Simulation summary

Crystal, Space group, System, Theory, Volume [Å³ per atom], measured
tetragonal double perovskite CdO6Sr2W, -, at 6 GPa, LDA, 12.7, -
SrSe4 (strontium selenide), #65, -, PBEsol, 26.9, -
YSc3In2N6, P3m1, +1.5% biaxial strain in the (10-10) plane, HSE06, 12.5, -
ordered FrBr0.75I0.25, #65, -, r2SCAN, 54.7, -
strontium monogermanide (SrGe), #11, -, SOGGA, 27.7, SrGe (Cmcm): volume = 28.46 Å³/atom (diffraction)
Ag2CuTaTe4 (silver copper tantalum telluride), #111, -, r²SCAN+D3(BJ)-ATM, 30.0, -
ordered Hf0.5Zr0.5SeTe, #8, -, HSE06+D3(BJ), 25.9, -
Pb3S3Se2Zn2, #166, -, HISS, 23.0, -